Calculated properties

With rev-vdW-DF2, we obtain for As4SeO (space group Pc) (at 3 GPa) an electronic DOS in a window of about ±0.4 eV centered on the Fermi energy of 0.321 states/eV per atom.
With PET-OMat-S (machine-learned potential), we obtain for O3-KCrO2 (remark: not the ground state; without LO-TO splitting) a highest-frequency Γ mode without LO–TO splitting of 523 cm⁻¹.
With DFT-PBEsol, we obtain for AgCuIn (space group Imma) a mass density of 9.393 g/cm^3, a mean nearest-neighbour distance of 2.719 Å, a lattice parameter a of 5.103 Å, a lattice constant b of 5.395 Å and a mean distance d_avg of the 16 nearest atoms from the In site of 3.103 Å.
With DFT (LDA), we obtain for TmAgGe (space group P-62m) (-4.5% biaxial strain parallel to (0001), zero out-of-plane strain) an electronic DOS in a window of about ±0.2 eV centered on the Fermi energy of 3.767 states/eV per atom, a spin polarisation of the electronic states near the Fermi level of -88.25 %, a highest spin moment of any atom of 1.377 Bohr magnetons, a strain energy Es of 55.77 meV per atom and a mean in-plane stress (negative in compression) of -11.64 GPa. Experiment gives unstrained TmAgGe (hexagonal distorted kagome, P-62m) an ordered moment of 6.3 μB (single crystal, for Tm, 2 K, single-crystal neutron diffraction refinement).